According to DFT (PBEsol), orthorhombic RhPtAl2 [Pmmm] has a D(E) averaged from about 0.2 eV below to about 0.2 eV above E_F of 0.281 states/eV per atom, an average v_F of 7.683 10⁵ m/s, a VRH shear modulus G of 73.24 GPa, a polycrystalline Young's modulus (Hill) of 196.6 GPa, a Drude plasma energy ħω_p averaged over directions of 6.538 eV and an orientation-averaged ρλ product of 11.01 10⁻¹⁶ Ω m². At the BEEF-vdW level, orthorhombic W3TaRh2 [Fmm2] shows a D(E) averaged from about 0.2 eV below to about 0.2 eV above E_F of 0.976 states/eV per atom. At the HSE06 hybrid DFT level, LaCuSi [P-6m2] shows a D(E) averaged from about 0.2 eV below to about 0.2 eV above E_F of 0.512 states/eV per atom and an average v_F of 2.850 10⁵ m/s. At the r²SCAN+SOC level, W3Mo5 [Fmmm] shows a D(E) averaged from about 0.2 eV below to about 0.2 eV above E_F of 0.505 states/eV per atom. At the DFT-LDA level, rhombohedral ZrNb4 [R-3m] shows a D(E) averaged from about 0.2 eV below to about 0.2 eV above E_F of 1.504 states/eV per atom. At the DFT (PBEsol) level, tetragonal DyCuP2 [I-4m2] (remark: doubtful) shows a D(E) averaged from about 0.2 eV below to about 0.2 eV above E_F of 1.654 states/eV per atom. At the HSE06 hybrid DFT level, tetragonal Mg3RhCu2 [P4/mmm] shows a D(E) averaged from about 0.2 eV below to about 0.2 eV above E_F of 0.264 states/eV per atom. At the DFT (PBEsol) level, tetragonal ScHf2Pt3 [P4/mmm] shows a D(E) averaged from about 0.2 eV below to about 0.2 eV above E_F of 0.809 states/eV per atom, a Drude plasma energy ħω_p averaged over directions of 6.074 eV, an in-plane Drude plasma frequency of 6.466 eV, a c-axis Drude plasma frequency of 5.204 eV, an orientation-averaged ρλ product of 7.644 10⁻¹⁶ Ω m² and a resistivity–mean free path product in the basal plane of 6.879 10⁻¹⁶ Ω m². According to WC, tetragonal ScZrRuCo [P4mm] (+2.4% biaxial strain in the (100) plane) has a D(E) averaged from about 0.2 eV below to about 0.2 eV above E_F of 0.462 states/eV per atom and an average v_F of 3.219 10⁵ m/s. According to HSE12+SOC, tetragonal CaRuCoAs2 [I-4m2] (remark: doubtful: it relaxed to a cell whose proportions differ from the given one's by over 8%) has a D(E) averaged from about 0.2 eV below to about 0.2 eV above E_F of 0.217 states/eV per atom. According to DFT (PBEsol), hcp Ti (-1.6% uniaxial strain along [1-100]) has a D(E) averaged from about 0.2 eV below to about 0.2 eV above E_F of 1.138 states/eV per atom, an average v_F of 2.682 10⁵ m/s, a Drude plasma energy ħω_p averaged over directions of 3.939 eV, an orientation-averaged ρλ product of 11.32 10⁻¹⁶ Ω m², a strain energy of 2.112 meV per atom and a uniaxial stress σ (positive in tension) of -2.233 GPa. Experimentally, unstrained Ti (P63/mmc) has a plasma energy of 2.52 eV (Drude fit by eye to infrared optical constants). At the r2SCAN meta-GGA level, trigonal HfW3C2As2 [P3m1] (on the lattice of HfTa3C2As2) shows a D(E) averaged from about 0.2 eV below to about 0.2 eV above E_F of 0.460 states/eV per atom. At the r²SCAN+SOC level, tetragonal YFe2GeSi [I4mm] (-0.75% biaxial strain in the (001) plane) shows a D(E) averaged from about 0.2 eV below to about 0.2 eV above E_F of 0.887 states/eV per atom. At the DFT (PBEsol) level, tetragonal PtPd [I4_1/amd] shows a D(E) averaged from about 0.2 eV below to about 0.2 eV above E_F of 1.932 states/eV per atom, an average v_F of 2.891 10⁵ m/s, a Drude plasma energy ħω_p averaged over directions of 6.554 eV, an in-plane Drude plasma frequency of 6.901 eV, a c-axis Drude plasma frequency of 5.798 eV and an orientation-averaged ρλ product of 4.468 10⁻¹⁶ Ω m². At the optB86b-vdW level, monoclinic Pt4TeS3 [Pm] shows a D(E) averaged from about 0.2 eV below to about 0.2 eV above E_F of 0.466 states/eV per atom. At the DFT-LDA level, monoclinic Ga3BNAs3 [Cm] shows a D(E) averaged from about 0.2 eV below to about 0.2 eV above E_F of 0.105 states/eV per atom. According to r²SCAN+SOC, D022 TaNi3 [I4/mmm] (-3.6% biaxial strain in the (001) plane, other dimensions held) has a D(E) averaged from about 0.2 eV below to about 0.2 eV above E_F of 0.344 states/eV per atom, an average v_F of 4.706 10⁵ m/s, a strain energy of 59.25 meV per atom and an avg. in-plane stress (+ = tension) of -24.03 GPa. According to HSE06 hybrid DFT, CaCo2O6 [P-31m] (on the lattice of CaIr2O6) has a D(E) averaged from about 0.2 eV below to about 0.2 eV above E_F of 0.304 states/eV per atom, a spin polarisation near the Fermi level of -100 % and a largest atomic spin magnetic moment of 0.749 Bohr magnetons. According to DFT-LDA, cubic TiRh7 [Fm-3m] (+3% biaxial strain in the (001) plane) has a D(E) averaged from about 0.2 eV below to about 0.2 eV above E_F of 0.911 states/eV per atom, a strain energy of 31.99 meV per atom and an avg. in-plane stress (+ = tension) of 12.22 GPa. At the LAK level, PtTe2 [Pnnm] shows a D(E) averaged from about 0.2 eV below to about 0.2 eV above E_F of 0.653 states/eV per atom. According to HSE06 hybrid DFT, tetragonal Pb5C4Ge [I-4m2] (+1% biaxial strain in the (001) plane) has a D(E) averaged from about 0.2 eV below to about 0.2 eV above E_F of 0.146 states/eV per atom, a strain energy of 1.657 meV per atom and an avg. in-plane stress (+ = tension) of 1.168 GPa. At the TASK level, VMo2S3Se3 [P3m1] (remark: doubtful) shows a D(E) averaged from about 0.2 eV below to about 0.2 eV above E_F of 0.430 states/eV per atom and a largest atomic spin magnetic moment of 1.615 Bohr magnetons. At the DFT (PBEsol) level, hexagonal SnGe [P-6m2] (+1.5% uniaxial strain along [0001]) shows a D(E) averaged from about 0.2 eV below to about 0.2 eV above E_F of 0.065 states/eV per atom, a strain energy of 2.185 meV per atom and a uniaxial stress σ (positive in tension) of 1.586 GPa. According to HSEsol+SOC, monoclinic SrIn4Bi2 [C2/m] has a D(E) averaged from about 0.2 eV below to about 0.2 eV above E_F of 0.449 states/eV per atom.